First-principles data

PtSnO4 (space group I4_1md) by hybrid DFT (HSE06) → theoretical bandgap 2.68 eV
RaAl2O4 (space group P6_322) by hybrid DFT (HSE06) → theoretical bandgap 5.34 eV
hexagonal ditantalum nitride (space group P-31m) by DFT (r2SCAN) → theoretical bandgap 0.00 eV; vs lab value: Ta2N (phase not stated): band gap 0 eV (metallic, no gap)
AgReF6 (space group R-3) by hybrid DFT (HSE06) → theoretical bandgap 1.66 eV
spinel ZnSc2S4 by hybrid DFT (HSE06) → theoretical bandgap 1.59 eV; vs lab value: band gap 2.1 eV (powder, 300 K, optical)
ZnAlPSe (space group R3m) by HSEsol → theoretical bandgap 2.79 eV
kyawthuite (BiSbO4) (space group C2/c) by HSE06+D3 → theoretical bandgap 4.48 eV
IrCu3 (space group Pm-3m) by DFT (r2SCAN) → theoretical bandgap 0.00 eV